| Crystal | Symmetry | Case | Theory | Volume [Å³/atom] | observed |
|---|---|---|---|---|---|
| orthorhombic Cu₂NiPt | Pmm2, #25 | - | HSE06 | 13 | - |
| AlSb | F-43m | - | r²SCAN | 29 | volume 28.86 Å³/atom (diffraction) |
| hexagonal BCTaV | P6̄m2, #187 | - | BEEF-vdW | 13 | - |
| trigonal Al₃BiInP₃ | P3m1, #156 | at 1.5 GPa | GFN1-xTB (tight binding) | 25 | - |